First-principles data

Crystal  Symmetry  Case  lab value  Functional  Cell volume per atom [Å³ per atom]
InGaNAs  R3m, rhombohedral  -  -  DFT-PBE  16.7
B1 CdS  -  -  CdS (F-43m): volume = 24.81 Å³/atom (diffraction)  DFT (LDA)  19.5
HgZnSeTe  R3m  -3% uniaxial strain along [0001]  -  PBE+D3(BJ)  28.2
Ga4AsSb3  P3m1, trigonal  -  -  PET-MAD-S 1.6 (machine-learned potential)  27.4